Simulation summary

VRu2As (space group No. 225) by PBE -> formation energy -0.1 eV/atom
perovskite CaTcO3 by a study of an altermagnet's splitting in HSE06 (with r2SCAN's k-mesh correction) (remark: from a coarse k-mesh) -> mean altermagnetic splitting in HSE06 0.024 eV
Pt4Se3Cl2 (space group Pmmm) by r2SCAN+rVV10 -> volume 22 Å³/atom
KNa2BO3 (space group No. 59) by r2SCAN -> calculated least direct gap 3.94 eV
MnTi2Te6 (space group No. 164) by r2SCAN+rVV10 (remark: the magnetic order is undecided) -> magnetic moment 0.3 μB/atom
Pb2VO4 (space group No. 139) by r2SCAN -> volume 14 Å³/atom
Cs2AgRhCl6 (space group No. 123) by r2SCAN+rVV10 (remark: the magnetic order is undecided) -> largest atomic moment 0.19 μB, magnetisation 0.01 T, size of the spin polarisation at Fermi level 25 %, lead of parallel spins over the best other order 4 meV per magnetic atom
γ-Y2Si2O7 (space group P21/c) by r2SCAN -> volume 13 Å³/atom [measured: Y2Si2O7 (C2/m): volume = 12.91 Å³/atom (100 K, diffraction)]
SbBO3 (space group No. 9) by r2SCAN+D4 -> volume 16 Å³/atom
K2FeIO6 (space group No. 166) by r2SCAN -> lead of parallel spins over the best other order -74 meV per magnetic atom
PtSnS (space group No. 29) by r2SCAN+rVV10 -> volume 19 Å³/atom
K3CuF5 (space group No. 15) by r2SCAN -> largest atomic moment 0.73 μB, magnetisation 0.00 T, lead of parallel spins over the best other order -2 meV per magnetic atom
Na(HF)2F·H2O (space group No. 9) by r2SCAN+rVV10 -> magnetic moment 0.0 μB/atom
MgZr3Cu4 (space group R-3m) by PBE -> density 6.72 g/cm³, cohesive energy 4.41 eV/atom, states at Fermi level 0.99 per eV per atom
carbon dioxide-V by HSE06 -> formation energy -0.9 eV/atom
MgScV2O6 (space group No. 1) by r2SCAN+U fit to orders, mean field -> mean-field Curie temperature by the fit to orders 145 K